Calculated properties

Ga5ScN6 in P3m1
functional: PBEsol
hole mass (harmonic mean over directions): 0.527 m_e

InGa2P3 in I-4m2, +2.25% biaxial strain parallel to (110)
functional: HSE06@PBE
calculated smallest direct gap: 1.759 eV

HfSSe in P3m1, -1% biaxial strain parallel to (0001)
functional: GW (G0W0@PBE)
calculated band gap: 1.10 eV

wurtzite cadmium(II) selenide in P6_3mc
functional: PBEsol0
calculated smallest direct gap: 1.731 eV
experiment: band gap = 1.7 eV (bulk)

LaRu3As2 in P6/mmm, -0.8% biaxial strain in the (0001) plane
functional: MACE-MPA-0 (machine-learned potential)
volume: 17.6 Å³ per atom

KLaSn2O6 in P4/mmm, initial symmetry: Cm (No. 8)
functional: r2SCAN
formation energy: -2.37 eV per atom

NaMgBO3 in C2/c, +1% uniaxial strain along [100]
functional: PBE
hole mass (harmonic mean over directions): 1.578 m_e
energy relative to the unstrained cell: 0.593 meV/atom
uniaxial stress, positive in tension: 1.966 GPa

WMo3S3Te5 in Cm, [010]–[001] shear strain: +1.2%
functional: LDA
calculated band gap: 0.47 eV

Al4PAs2Sb in Pm
functional: PBE
lowest optical phonon at the zone centre (negative if imaginary): 69.06 cm⁻¹

CTiO4 in F-43m
functional: r2SCAN
volume: 16.3 Å³ per atom

ordered Ga0.2Al0.8As in Cm, under uniaxial strain of -3% in the [001] direction
functional: PBEsol
hole mass (harmonic mean over directions): 0.212 m_e
energy relative to the unstrained cell: 8.157 meV/atom
uniaxial stress, positive in tension: -3.746 GPa

Cs2RbI3 in I4/mmm, under uniaxial strain of +3% in the [001] direction
functional: PBEsol
remark: without LO-TO splitting
highest zone-center phonon frequency: 71 cm⁻¹

Ti8Mo4CN3 in P-3m1, at 16 GPa
functional: r2SCAN
volume: 12.3 Å³ per atom

zinc-blende NbN in F-43m
functional: PBE
volume: 13.5 Å³ per atom
experiment: NbN (Fm-3m): volume = 10.52 Å³/atom (diffraction)

ordered Sn0.2Si0.8C in P3m1, -0.75% biaxial strain parallel to (0001)
functional: SevenNet-l3i5 (machine-learned potential)
energy relative to the unstrained cell: 1.978 meV/atom
mean in-plane stress, positive in tension: -3.674 GPa

AgCu2Sn in Fm-3m
functional: LDA
density of states within about 0.2 eV of the Fermi level: 0.226 states/eV per atom
mean Fermi velocity: 11.65 10⁵ m/s

ordered Ga0.5Sc0.5N in Cm
functional: PBE
calculated smallest direct gap: 2.299 eV

LaFe2BiO6 in R32
functional: PBEsol
density of states within about 0.2 eV of the Fermi level: 0.577 states/eV per atom
spin polarisation near the Fermi level: -62.89 %
largest spin moment on one atom: 2.564 μB

In4Al2P3Sb3 in Cm, under uniaxial strain of +3.6% in the [100] direction
functional: LAK
calculated smallest direct gap: 0.348 eV

ordered Al0.5In0.5 in P4/mmm, under uniaxial strain of +4.5% in the [001] direction
functional: PET-OMat-S (machine-learned potential)
remark: doubtful: it relaxed to a cell whose proportions differ from the given one's by over 8%
volume: 22.4 Å³ per atom

HgS (mercury(II) sulfide) in P6_3mc, +2.25% biaxial strain parallel to (0001)
functional: PET-MAD-S 1.6 (machine-learned potential)
lowest optical phonon at the zone centre (negative if imaginary): 19.28 cm⁻¹

SnZrS4 in P3m1
functional: PBE+D3(BJ)
calculated band gap: 0.90 eV

LaPO4 in I41/amd
functional: PBEsol
volume: 13.6 Å³ per atom
experiment: LaPO4 (P21/c): volume = 12.79 Å³/atom (diffraction)

CdZrCSe in P3m1
functional: PBE
remark: without LO-TO splitting
highest zone-center phonon frequency: 732 cm⁻¹